Computed values

crystal, space group, case, experiment, functional, remark, valence band maximum below the vacuum level [eV]
aluminum antimonide(110) surface, -, 11.0 Å thick layer, "ionisation energy 5.15 eV (single crystal, (110) face, photoelectric threshold)", PW91, -, 4.7
rhombohedral tungsten disulfide, -, "atomically thin sheet, 2L", "WS2 (R3m): ionisation energy 5.74 eV (film, 1 layer)", r2SCAN+D3(BJ), doubtful, 5.5
wurtzite MgS, P63mc, "(10-10) surface, 10.5 Å film", -, PBEsol, -, 6.4
rubidium sulfide, -, "thin (111)-oriented layer, roughly 9 angstroms thick", -, PBE, -, 2.9
WZ indium phosphide(101̄0) surface, -, 14.3 Å thick layer, InP (phase not stated): ionisation energy 5.69 eV (photothreshold), PBE+D3, -, 5.0
AlAsIn₂P₂(112̄0) surface, P3m1, 10.4 Å thick layer, -, HSE06@PBE, -, 5.7
β-indium monoselenide, -, "atomically thin sheet, 2L", -, LDA, -, 5.9
rutile hafnium oxide(001) surface, -, 14.6 Å thick layer, -, HSE06@PBE, -, 6.8
iron aluminum fluoride (FeAlF₅), Immm, "(100) surface, 3.6 Å thick layer", -, PBEsol, -, 5.1
sodium hydride(001) surface, Fm3̄m, 16.8 Å thick layer, -, PBEsol, -, 4.1
C₃PbSi₂(100) surface, Imm2, 6.5 Å thick layer, -, PW91, -, 4.9
hafnium zirconium selenide (HfZr₂Se₆), R3̄, "atomically thin sheet, 3L", -, PBE+D3(BJ), -, 5.5
indium gallium selenide (InGaSe₂), Cm, "atomically thin sheet, 4L", -, rVV10, doubtful, 5.3
Sb₃ScSeTe₅, Cm, "atomically thin sheet, 2L", -, PBE+D3(BJ), doubtful, 4.4
GeSb₂Se₂Te₂, -, atomically thin sheet, -, rVV10, doubtful, 5.9
akimotoite (MgSiO3), R-3, "(11-20) surface, 7.1 Å film", -, optB88-vdW, -, 7.1